How well do first-principles methods describe violarite (FeNi2S4) (Fd-3m)?

Lattice constant a: calculated: PBEsol 9.244 Å | measured: 9.464 Å (violarite, spinel type, 298 K, X-ray diffraction); 9.53 Å (violarite, spinel type); 9.45 Å (D7_2); 9.445 Å (spinel)
Volume: calculated: PET-MAD-S 1.6 (machine-learned potential) 14.47 Å³/atom; LDA 13.74 Å³/atom; optB86b-vdW 14.55 Å³/atom; CHGNet 0.3.0 (machine-learned potential) 14.73 Å³/atom; PBEsol 14.11 Å³/atom; PBE 14.89 Å³/atom; MACE-MPA-0 (machine-learned potential) 14.7 Å³/atom; SevenNet-l3i5 (machine-learned potential) 14.72 Å³/atom | measured: 15.14 Å³/atom (diffraction)
Density: calculated: PBEsol 5.07 g/cm³ | measured: 4.79 g/cm³ (violarite, calculated from cell constant and ideal composition, X-ray cell); 4.8 g/cm³ (violarite)